DFT results

cubic KO3Os by PBE -> largest atomic moment 0.12 μB, magnetisation 0.05 T, size of the spin polarisation at Fermi level 12 %, lead of parallel spins over the best other order 2 meV per magnetic atom
orthorhombic CrNa2O3 (Fddd) by r2SCAN+U -> largest atomic moment 1.72 μB, magnetisation 0.00 T, lead of parallel spins over the best other order -9 meV per magnetic atom
tetragonal CrF4Rb2 (P4/mmm) by r2SCAN+U -> largest atomic moment 2.88 μB, magnetisation 0.00 T, lead of parallel spins over the best other order -90 meV per magnetic atom
tetragonal Al3EuIr (I4mm) by r2SCAN -> largest atomic moment 6.74 μB, magnetisation 0.00 T, size of the spin polarisation at Fermi level 0.0 %, lead of parallel spins over the best other order -20 meV per magnetic atom
orthorhombic Cl5MnRb2 (Cmcm) by r2SCAN+U+rVV10 (remark: the magnetic order is undecided) -> largest atomic moment 3.71 μB, magnetisation 0.20 T, lead of parallel spins over the best other order 0.0 meV per magnetic atom
orthorhombic F3Fe (Cmcm) by r2SCAN+U -> largest atomic moment 4.08 μB, magnetisation 0.00 T, lead of parallel spins over the best other order -50 meV per magnetic atom; vs experiment: F3Fe (Fd-3m): ordered moment = 3.32 μB (for Fe, by neutron scattering); F3Fe (R-3c): saturation magnetisation = 0.004 T (300 K, weak net moment of antiferromagnet)
tetragonal AlCrF6Tl2 (I4/mmm) by r2SCANh -> largest atomic moment 3.46 μB, magnetisation 0.00 T, lead of parallel spins over the best other order -21 meV per magnetic atom
MnPdAu (I4mm) by r2SCAN -> largest atomic moment 4.11 μB, magnetisation 0.00 T, size of the spin polarisation at Fermi level 0.0 %, lead of parallel spins over the best other order -81.6 meV per magnetic atom
rhombohedral AsCo2La2 (R-3m) by PBE -> largest atomic moment 1.28 μB, magnetisation 0.00 T, size of the spin polarisation at Fermi level 0.0 %, lead of parallel spins over the best other order -5 meV per magnetic atom
Rb2KFeF5 (Ima2) by r2SCAN+U -> largest atomic moment 3.46 μB, magnetisation 0.00 T, lead of parallel spins over the best other order -27 meV per magnetic atom
MnPdBi (F-43m) by r2SCAN+rVV10 -> largest atomic moment 4.26 μB, magnetisation 0.79 T, size of the spin polarisation at Fermi level 20 %, lead of parallel spins over the best other order 103 meV per magnetic atom
tetragonal Ba2CuIrO6 (I4/mmm) by r2SCAN -> largest atomic moment 1.11 μB, magnetisation 0.00 T, size of the spin polarisation at Fermi level 0.0 %, lead of parallel spins over the best other order -9 meV per magnetic atom
monoclinic AgCl5Fe2O (Cm) by r2SCAN+U+rVV10 -> largest atomic moment 3.63 μB, magnetisation 0.00 T, lead of parallel spins over the best other order -174 meV per magnetic atom
monoclinic FeLiO4Si (Pc) by r2SCAN+U -> largest atomic moment 3.83 μB, magnetisation 0.00 T, lead of parallel spins over the best other order -6 meV per magnetic atom
orthorhombic B3FeMn2Nb3 (Cmcm) by r2SCAN -> largest atomic moment 3.80 μB, magnetisation 0.00 T, size of the spin polarisation at Fermi level 0.0 %, lead of parallel spins over the best other order -190 meV per magnetic atom
YFe4 (I4/mmm) by PBE -> largest atomic moment 2.11 μB, magnetisation 0.00 T, size of the spin polarisation at Fermi level 0.0 %, lead of parallel spins over the best other order -57.4 meV per magnetic atom